First-principles data

HSE gives hexagonal Ta2Mo5C3N4 [#187] a D(E) averaged from about 0.4 eV below to about 0.4 eV above EF of 0.314 states/eV per atom.

HSE predicts that Os substituting for Ru in Zr2RuZn [P4/mmm] (1 in 8) has a D(E) averaged from about 0.4 eV below to about 0.4 eV above EF of 0.301 states/eV per atom.

HSE06+D3(BJ) predicts that neutral Te_i in monoclinic Mo2S3Te [#10] (24-atom cell, from the pure elements) (remark: doubtful: it includes the strain energy of another functional's geometry) has a defect formation energy of 1.61 eV.

HSE gives neutral v_O (site 11 of 12) in triclinic PbBi3Fe3TiO12 [#1] (40-atom cell) (remark: not the ground state) a computed largest Eg near the Fermi energy of 1.894 eV, a computed ε(lowest unoccupied) − ε(highest occupied) of 1.894 eV, a net spin magnetization integrated over the cell of 28 μB and a maximum site-projected spin moment of 4.002 μB.

GGA-PBEsol gives Ga_Si (site 1 of 2) in keatite (silica) [#96] (1 in 12) a substitution energy of 5.74 eV.

GGA-PBEsol gives neutral v_N (site 3 of 4) in triclinic Ga3AlN2P2 [#1] (32-atom cell) (remark: doubtful: it relaxed to a cell whose proportions differ from the given one's by over 8%) a computed ε(lowest unoccupied) − ε(highest occupied) of 0.000 eV.

HISS predicts that a (110)-oriented orthorhombic BaCaCdAs2 surface [#36] (8.6 Å film) has a computed energy gap of 1.49 eV.

GGA-PBEsol gives neutral v_Sc (14-fold site) in tetragonal Sc3PdAg2 [#123] (24-atom cell, from the pure elements) a defect formation energy of 2.06 eV.

HSE gives tetragonal Mn2IrPtSn2 [#115] (remark: doubtful) a magnetic moment of 1.43 μB/atom. As measured, MnPt0.5Ir0.5Sn (alloy, cubic half-Heusler, F-43m) has a saturation moment per atom of 0.9267 μB (5 K, SQUID-VSM isothermal magnetisation).

HSE predicts that the (10-11) surface of Ti6WO12 [R-3] (11.3 Å film) has a maximum site-projected spin moment of 0.704 μB.

GGA-PBEsol predicts that tetragonal CuZnCdInS4 [#82] has a harmonic mean of the directional hole effective masses of 0.343 m_0, a Voigt–Reuss–Hill shear modulus of 25.63 GPa, a VRH-averaged elastic modulus E of 68.86 GPa, a highest Gamma-point phonon wavenumber of the calculated cell of 321.5 cm^-1, a mixing energy relative to CuCd2InS4 and CuZn2InS4 in the I-42m structure of -0.192 meV per atom and a VRH Poisson's ratio of 0.343.

GGA-PBEsol gives neutral La_Ni in orthorhombic La4NiGa3 [#25] (32-atom cell) a D(E) averaged from about 0.4 eV below to about 0.4 eV above EF of 0.963 states/eV per atom.